Simulation summary

Calculations on Cr2O3 (R-3c) with r²SCAN+U (remark: without scattering by spins) yield a r2SCAN+U phonon thermal conductivity in the a direction at room temperature from Boltzmann transport theory of 53.78 W/(m K), a b-axis lattice thermal conductivity κ_l at room temperature from Boltzmann transport theory at the r²SCAN+U level of 53.78 W/(m K), a r²SCAN+U Boltzmann transport lattice thermal conductivity κ_lat along [001] at room temperature of 67.02 W/(m K), a lattice thermal conductivity along the most conductive direction at room temperature (BTE, r2SCAN+U) of 67.02 W/(m K) and a directionally averaged isotopically pure lattice thermal conductivity κ_lat at room temperature from the Boltzmann transport equation with r²SCAN+U of 59.09 W/(m K). Measurements on it find a thermal conductivity of 0.04 W/(cm K) (solid near its melting point) and a thermal conductivity of 13 W/(m K) (300 K). Calculations on Zn2AsN3 (Cmc2_1, No. 36) with r2SCAN yield a mean atomic volume of 11.5 Å3/atom.